1. (100) lithium calcium orthosilicate surface in I-42m, film thickness 5.0 Å: PBEsol specific surface energy 1.0 J/m2
2. (11-20) ordered Si0.5Ge0.5 surface in R-3m, 7.9-Å-thick slab passivated with hydrogen: PBE IP 4.6 eV
3. W2MoS3Se3, P substituting for Se (site 3 of 3) in a sheet, 16.7% P: r2SCAN (remark: doubtful: the moment doesn't fit the electron count, so bands are partly filled on this k-mesh) net spin magnetic moment per cell 0.557 Bohr magnetons, maximum spin magnetic moment on a single atom 0.080 Bohr magnetons
4. vanadium nickel fluoride VNiF in R3m: PBE C13 24.30 GPa, C33 100.4 GPa, C44 28.43 GPa, Hill-averaged Poisson ratio 0.356, longitudinal sound velocity v_l (polycrystalline) 4.341 km/s, aggregate shear-wave velocity V_S 2.051 km/s
5. Cs2SnI6 in Fm-3m, (111) surface, 6.7 Å film: PBEsol specific surface energy 0.1 J/m2
6. ordered ZnSn0.5Ge0.5O3 in R3, Ga_{Ge} defect, 1/4 substitution: PBE substitution energy E_sub 1.1 eV
7. HfSeTe, 2D form: PBEsol WF 4.8 eV
8. RuSbAs in Pmn2_1, neutral V_{Sb} defect, -1% biaxial strain in the (010) plane of the ordered structure, 24-atom supercell: r2SCAN calculated widest band gap in the vicinity of the Fermi level 0.241 eV, calculated energy of the lowest unoccupied state relative to the highest occupied state 0.000 eV
9. double perovskite LiBa2ReO6: SevenNet-l3i5 (machine-learned potential) formation energy -2.3 eV per atom
10. B1 silver monochloride: LDA (remark: doubtful: it includes the strain energy of another functional's geometry) formation energy -0.4 eV per atom [experiment: formation enthalpy -127 kJ/mol (298.15 K)]
11. ordered NiGe0.5Si0.5 in Pmc2_1: SevenNet-l3i5 (machine-learned potential) frequency of the lowest Γ-point optical mode (negative values denote imaginary frequencies) 114.9 cm-1
12. tetragonal strontium hafnium oxide: PBEsol unit-cell edge length a 5.708 angstrom, cell length c 8.250 angstrom, ρ 7.763 g/cm^3, average nearest-neighbor distance 2.170 angstrom, average distance from Sr to its 8 nearest neighbors 2.724 angstrom [experiment: SrHfO3 (orthorhombic perovskite, Pnma): density 7.6 g/cm³]
13. ordered TiSe0.5S0.5 in Imm2, neutral H_{i} defect, 32 atoms/cell: PBE DOS within ~0.4 eV of E_F 0.369 states/eV per atom
14. Hf3ZrTi2N6 in P2/m: LDA DOS within ~0.4 eV of E_F 0.359 states/eV per atom
15. (001) Ruddlesden-Popper Ba2ZrO4 surface, film thickness 13.4 Å: HSE06@PBE IP 5.0 eV
16. InSb, (110) film, about 9 Å thick, with P for the outermost Sb: HSE06 E_vac − E_CBM 4.3 eV
17. ordered ZnS0.5Se0.5 in P-4m2, Cl_{Se} defect, doped at 1 in 8, biaxially strained by +3% in the (001) plane: PBE unit-cell edge length a 4.073 angstrom, cell length c 5.467 angstrom, mean distance between the dopant and its 4 nearest neighbours 2.659 angstrom, ΔV_atom/V_atom 1.397 %
18. (110) rock-salt stannous selenide surface in Fm-3m, film thickness 18.9 Å: PBE (remark: doubtful: it includes the strain energy of another functional's geometry) specific surface energy 0.3 J/m2
19. (11-20) rhombohedral germanium(II) selenide surface in R3m, film thickness 15.7 Å: LDA calculated min. direct gap 0.641 eV [experiment: bulk GeSe (Pnma): smallest direct gap 1.15 eV (single crystal, room-temperature absorption)]
20. intermetallic Ti2RuCu in P4/mmm: r2SCAN volume 14 Å³ per atom
21. rhombohedral moly disulfide, 2D form, layer count 1: vdW-DF2 electron effective mass m* 0.52 m_e
22. ilmenite cadmium metastannate: PBEsol volume 13 Å³ per atom
23. fluorite-type CoSi2 in Fm-3m, Au substituting for Co, 1 in 8: PBEsol DOS within ~0.4 eV of E_F 0.277 states/eV per atom
24. hcp elemental sodium: EAM (force field) volume 43 Å³ per atom [experiment: volume 37.81 Å³/atom (5 K, diffraction)]
25. InAlSTe2, I_{Te} defect (6-fold site) in a sheet, I doping level: 12.5%: PBEsol (remark: doubtful) WF 5.3 eV
26. yttrium scandium indium nitride YSc2In2N5 in I4mm, (110) slab, film thickness 4.7 Å: revTPSS IP 3.7 eV
27. GeSi7C8 in P3m1, Ga substituting for Si (site 6 of 7), 14.3% Ga: HSE06 (remark: doubtful) net spin magnetic moment per cell 0.280 Bohr magnetons, maximum spin magnetic moment on a single atom 0.125 Bohr magnetons
28. PbGeSi14 in P-42m, neutral Ge_{i} defect, pure-element reservoirs, 32-atom supercell: r2SCAN (remark: doubtful: it includes the strain energy of another functional's geometry) formation enthalpy 3.2 eV
29. (010) intermetallic Hf2Ti7 surface in Amm2, film thickness 20.4 Å: LDA specific surface energy 2.3 J/m2
30. TiPt2Se6 in P-3m1, neutral Ti vacancy, 36-atom cell, from the pure elements: PBE+D3(BJ) formation enthalpy 4.8 eV
31. ordered Ba0.5Sr0.5FI, 2D form: PBE IP 6.7 eV
32. (010) ordered Mg0.5Zn0.5O surface in Pmc2_1, film thickness 11.2 Å: optB86b-vdW E_vac − E_CBM 3.6 eV